DFT results

Task: estimate the r2SCAN meta-GGA result for Al<sub>2</sub>CoY (Cmcm, no. 63).
Answer: crystal density 4.750 g/cm3, average nearest-neighbor distance 2.534 Å, unit-cell parameter a 4.011 Å, b lattice parameter 10.10 Å, c-axis length 6.965 Å and mean distance d<sub>avg</sub> of the 12 nearest atoms from the Al site 2.915 Å

Q: What does HSE06+D3 give for BrCN (Pmmn, no. 59) (at 2 GPa)?
A: The first-shell N bond distance (max.) is 1.156 Å and the relative volume change is -17.67 %.

Task: estimate the DFT (PBEsol) result for Al<sub>4</sub>AsP<sub>3</sub> (Amm2, no. 38) (-1.5% biaxial strain in the (010) plane).
Answer: theoretical direct band gap 1.090 eV

Task: estimate the DFT (PBEsol) result for BaS<sub>4</sub>Sc<sub>4</sub>Se<sub>4</sub>Sr (C222, no. 21) (at 4 GPa).
Answer: mean atomic volume 25 Å^3/atom

Task: estimate the r2SCAN meta-GGA result for Na2HgSiS4 (I-42m) (-3% uniaxial strain along [110]) (remark: without LO-TO splitting).
Answer: highest-frequency Γ mode without LO–TO splitting 539 1/cm

Task: estimate the mBEEF result for B<sub>6</sub>Hf<sub>2</sub>Sc (P6/mmm, no. 191).
Answer: density of electronic states g(E) within roughly 0.2 eV on either side of the Fermi level 0.149 states/eV per atom

Q: What does optB86b-vdW give for AcBaIO<sub>2</sub> (I4mm, no. 107)?
A: The mean atomic volume is 27 Å^3/atom.

Task: estimate the r2SCAN meta-GGA result for Al<sub>5</sub>As<sub>2</sub>P<sub>3</sub> (R3m, no. 160).
Answer: crystal density 2.923 g/cm3, average nearest-neighbor distance 2.392 Å, unit-cell parameter a 3.930 Å, c-axis length 48.14 Å and mean distance d<sub>avg</sub> of the 4 nearest atoms from the As site 2.433 Å

Q: What does TM give for Cl<sub>4</sub>Li<sub>2</sub>Mg (Cmmm, no. 65)?
A: The electron effective mass m* is 0.40 m_e.

Q: What does MS2 give for CuAu-type IrNb?
A: The theoretical electronic band gap is 0.0 eV.
In the lab, IrNb (phase not stated) shows a band gap of 0 eV (a metal, no gap).

Task: estimate the r2SCAN meta-GGA result for Al<sub>3</sub>InS<sub>6</sub> (R3, no. 146) (remark: without LO-TO splitting).
Answer: highest-frequency Γ mode without LO–TO splitting 390 1/cm

Q: What does N12 give for D022 Pd<sub>3</sub>Ta?
A: The formation energy is -0.4 eV/atom.
When it is measured, the formation enthalpy is -144.4 kJ/mol (direct synthesis calorimetry at 1473 K).

Q: What does r2SCAN meta-GGA give for Ga<sub>5</sub>N<sub>4</sub>Sb (Cm, no. 8)?
A: The crystal density is 6.286 g/cm3, the average nearest-neighbor distance is 2.032 Å, the unit-cell parameter a is 11.36 Å, the b lattice parameter is 3.350 Å, the c-axis length is 8.434 Å and the lattice angle β of the conventional cell is 119.9 deg.

Task: estimate the HSE06 hybrid DFT result for MgY3C (Pm-3m) (+2% uniaxial strain along [110]).
Answer: softest optical mode frequency at q = 0 (negative if unstable) 98.86 1/cm

Q: What does DFT (PBEsol) give for TaRhPtCu (F-43m)?
A: The formation energy is -0.4 eV/atom.

Q: What does DD-RSH-CAM give for CdIn2SiAs3P (Cm)?
A: The theoretical electronic band gap is 1.2 eV.

Task: estimate the DFT (PBEsol) result for Mn5Mo (C2/m).
Answer: mean atomic volume 11 Å^3/atom

Task: estimate the r2SCAN meta-GGA result for Mo<sub>6</sub>NbTaTi<sub>4</sub> (Cm, no. 8).
Answer: formation energy -0.1 eV/atom

Q: What does r2SCAN meta-GGA give for Mg2Zn3S4Se (Imm2)?
A: The electron effective mass m* is 0.21 m_e.

Q: What does HSE06 hybrid DFT give for Co<sub>2</sub>IrNb (P4/mmm, no. 123)?
A: The softest optical mode frequency at q = 0 (negative if unstable) is 156.8 1/cm.

Task: estimate the HSE06 hybrid DFT result for F<sub>6</sub>FrPt (R-3m, no. 166) (+1% biaxial strain in the (0001) plane) (remark: doubtful: the cell isn't fully relaxed; without LO-TO splitting).
Answer: highest-frequency Γ mode without LO–TO splitting 646 1/cm

Task: estimate the r2SCAN meta-GGA result for Zr2AlO (P63/mmc).
Answer: density of electronic states g(E) within roughly 0.2 eV on either side of the Fermi level 0.568 states/eV per atom

Task: estimate the PBEsol+SOC result for stannite-type CuInMn<sub>2</sub>Se<sub>4</sub> (I-42m, no. 121).
Answer: magnetic moment per atom 0.0 Bohr magnetons per atom

Q: What does optB88-vdW give for HfTa5C6 (P-3m1)?
A: The density of electronic states g(E) within roughly 0.4 eV on either side of the Fermi level is 0.297 states/eV per atom.

Task: estimate the r2SCAN meta-GGA result for ScSiZr<sub>2</sub> (I-4m2, no. 119).
Answer: softest optical mode frequency at q = 0 (negative if unstable) 117.4 1/cm

Task: estimate the HSE12s result for In<sub>4</sub>SSb<sub>4</sub>Zn (R3m, no. 160).
Answer: electron effective mass m* 0.04 m_e

Task: estimate the PET-OMAD-S (machine-learned potential) result for Ge<sub>3</sub>PbSi<sub>3</sub>Sn (Pm, no. 6) (+2% biaxial strain in the (001) plane, other dimensions held).
Answer: energy difference ΔE with respect to the unstrained lattice 8.352 meV atom⁻¹ and mean in-plane stress (negative in compression) 2.596 GPa

Task: estimate the SevenNet-0 (machine-learned potential) result for CdMgS<sub>2</sub> (P4/mmm, no. 123).
Answer: mean atomic volume 20 Å^3/atom

Q: What does SOGGA give for Ag<sub>2</sub>PRbS<sub>4</sub> (I-42m, no. 121) (on the lattice of Na2RbPS4)?
A: The theoretical electronic band gap is 0.6 eV.

Task: estimate the MACE-MPA-0 (machine-learned potential) result for Heusler Co<sub>2</sub>SnTi.
Answer: softest optical mode frequency at q = 0 (negative if unstable) 165.6 1/cm

Task: estimate the DFT (PBEsol) result for H<sub>4</sub>PdPtRb<sub>4</sub> (Cmmm, no. 65).
Answer: bulk modulus B<sub>0</sub> 17 GPa

Task: estimate the DFT (PBEsol) result for BGaP<sub>2</sub> (Cm, no. 8) (remark: doubtful).
Answer: static dielectric constant ε<sub>0</sub> 12